Within GGA-PBEsol, MgPtNiIn (F-43m, No. 216) (6 GPa) is found to have a computed energy band gap of 0.0 eV.

C15 ZrCo2 (+1% biaxial strain parallel to (001)) was studied in GGA-PBEsol, where its computed energy band gap equals 0.0 eV.

Within SCAN, Cs2AuCuTe2 (C2/m, No. 12) is found to have a computed energy band gap of 1.7 eV.

Within HSEsol, SrCuMnGe2 (I-4m2, No. 119) (uniaxial ε_[001] = +3%, ε_⊥ = 0) is found to have a computed energy band gap of 0.0 eV.

Within PBEsol0, A-type Y2O3 (P-3m1, No. 164) (uniaxial ε_[1-100] = -3.6%, ε_⊥ = 0) is found to have a computed energy band gap of 6.6 eV. Experimentally, unstrained Y2O3 (cubic, Ia-3) has a band gap of 5.6 eV.

Within GGA-PBEsol, W3Pd2 (I4/mmm, No. 139) (in the unit cell of Nb3Pd2) is found to have a computed energy band gap of 0.0 eV.

C6H10Br2HgN2S4 (P-1) (at 1.5 GPa) was studied in DD-PBE0, where its computed energy band gap equals 4.9 eV.

Within M06, GaAlSTeSe (P1, No. 1) is found to have a computed energy band gap of 3.6 eV.

Within BEEF-vdW, FeNiP (P-62m) (on the lattice of FeNiAs) is found to have a computed energy band gap of 0.0 eV.

GeSiO4 (C222_1, No. 20) (+1.5% (010) biaxial strain, out-of-plane dimension fixed) was studied in GGA-PBEsol, where its computed energy band gap equals 4.3 eV.

alpha-Sr2VO4 was studied in PBEsol+DMFT, where its computed energy band gap equals 0.0 eV. As measured, Sr2VO4 (I4/mmm) has a band gap of 0.2 eV (film, optical conductivity).

Within HSE12s, ScCo2Sn (Pm-3m, No. 221) is found to have a computed energy band gap of 0.0 eV.

Within HSE12, YZrSbO6 (P312, No. 149) is found to have a computed energy band gap of 5.6 eV.

Ba7Bi3O2 (I4/mmm, No. 139) was studied in rMS-RPBEl, where its computed energy band gap equals 0.0 eV.

RhSn2 (Cmce, No. 64) (+1% uniaxial strain parallel to [100]) was studied in HSE06 hybrid DFT, where its computed energy band gap equals 0.0 eV. In the lab, unstrained RhSn2 (C16, I4/mcm) shows a band gap of 0 eV (a metal, no gap).

Within DD-r2SCANH, GeO2 (C2/m, No. 12) is found to have a computed energy band gap of 9.0 eV. In the lab, GeO2 (rutile, P42/mnm) shows a band gap of 4.6 eV.

NpCuSbO (P4/nmm, No. 129) (under +5.4% shear between [110] and [001]) was studied in MVS, where its computed energy band gap equals 0.0 eV.

CeAu2Ga2 (I4/mmm) was studied in HSE06 hybrid DFT, where its computed energy band gap equals 0.0 eV.

Within rev-vdW-DF2, HfV3S5Te3 (P3m1, No. 156) is found to have a computed energy band gap of 0.0 eV.

V2InO6 (C2/m, No. 12) was studied in PBEsol+DMFT, where its computed energy band gap equals 0.0 eV.

ilmenite-type ZnGeO3 (under +1.5% shear between [1-100] and [0001]) was studied in HSE06 hybrid DFT, where its computed energy band gap equals 4.4 eV.

RaMoF6 (R-3m, No. 166) (-1% biaxial strain parallel to (11-20)) was studied in r2SCANh, where its computed energy band gap equals 1.8 eV.

Within HSE06 hybrid DFT, In2AlBN4 (P-6m2, No. 187) (remark: doubtful) is found to have a computed energy band gap of 0.7 eV.

C (R-3m, No. 166) (-0.5% uniaxial strain parallel to [0001]) was studied in HSE12s, where its computed energy band gap equals 0.0 eV. In the lab, unstrained C (phase not stated) shows a band gap of 5.5 eV (indirect).